K2SI3Br3 (Fmm2) by GGA-PBEsol (remark: doubtful) -> hole effective mass (harmonic mean over directions) 0.705 m_e
delta-AuSn, ε_biax = -2% in the (0001) plane by r²SCAN -> volume per atom 22.5 Å³/atom; vs experiment: unstrained AuSn (P63/mmc): volume 22.35 Å³/atom (diffraction)